DFT results

Compound  Symmetry  Case  Functional  Remark  min. Eg^dir (G0W0, r2SCAN start) [eV]  Difference between the direct and fundamental band gaps (G0W0 from r2SCAN) [eV]  experiment
Li5TcO6  C2/m  -  G0W0 from r2SCAN  -  3.02  0.09  -
Al₂MgS₄  Pc, No. 7  start: r²SCAN  G0W0 from r2SCAN  -  5.80  0.00  Al2MgS4 (Pnma): band gap 4.33 eV (single crystal, 13 K, optical absorption)
ZnMgGeSe₄  I-4, No. 82  start: r²SCAN  G0W0 from r2SCAN  -  3.39  0.00  -
Ga₂InOs  Pmn2₁, No. 31  start: r²SCAN  G0W0 from r2SCAN  -  1.27  0.40  -
antifluorite Li₂Se  Fm-3m, No. 225  start: r²SCAN  G0W0 from r2SCAN  -  5.46  0.51  -
Au₂KCs  Fm-3m, No. 225  start: r²SCAN  G0W0 from r2SCAN  -  2.78  1.28  -
ZnNd₂BaO₅  I4/mcm, No. 140  -  G0W0 from r2SCAN  4f levels left out  5.33  0.16  -
KSH  P21/m  -  G0W0 from r2SCAN  -  5.96  0.00  -
Sn₂InK  C222₁, No. 20  start: r²SCAN  G0W0 from r2SCAN  -  0.81  0.29  -
cubic Na₃PSe₄  -  -  G0W0 from r2SCAN  -  2.96  0.00  -
LuTlSe₂  R-3m, No. 166  start: r²SCAN  G0W0 from r2SCAN  -  2.99  1.10  -
Si₂O₁₃S₃  R-3c, No. 167  start: r²SCAN  G0W0 from r2SCAN  -  10.16  0.00  -
BeSiF₆  Fm-3m, No. 225  start: r²SCAN  G0W0 from r2SCAN  -  13.67  0.00  -
BaSi₂S₅  P31m, No. 157  -  G0W0 from r2SCAN  -  4.25  0.09  -
Bi₃Ir₅Zr₅Sb₂  Imm2, No. 44  start: r²SCAN  G0W0 from r2SCAN  -  1.32  0.00  -
LiAlSiO4  C2221  start: r²SCAN  G0W0 from r2SCAN  -  8.78  0.00  -
SnHf₂O₆  Pnnm, No. 58  start: r²SCAN  G0W0 from r2SCAN  -  5.36  0.00  -
Rb₅LuO₈  I-4, No. 82  start: r²SCAN  G0W0 from r2SCAN  -  5.57  0.11  -
beta-GaSe  -  -  G0W0 from r2SCAN  -  2.21  0.00  smallest direct gap 1.97 eV (powder, diffuse reflectance)
LiB₃O₅  P1, No. 1  start: r²SCAN  G0W0 from r2SCAN  -  10.37  0.16  LiB3O5 (Pna21): optical gap 8.0 eV (single crystal, absorption edge at 155 nm)
Rb2PbCl6  Fm-3m  start: r²SCAN  G0W0 from r2SCAN  -  3.44  0.00  -
Sr₃TeS₂  P-3m1, No. 164  start: r²SCAN  G0W0 from r2SCAN  -  3.89  0.63  -
SiBO3F  R3  start: r²SCAN  G0W0 from r2SCAN  -  11.15  0.04  -
half-Heusler PtYSb  -  start: r²SCAN  G0W0 from r2SCAN  -  0.61  0.00  band gap 0.16 eV (high-temperature resistivity)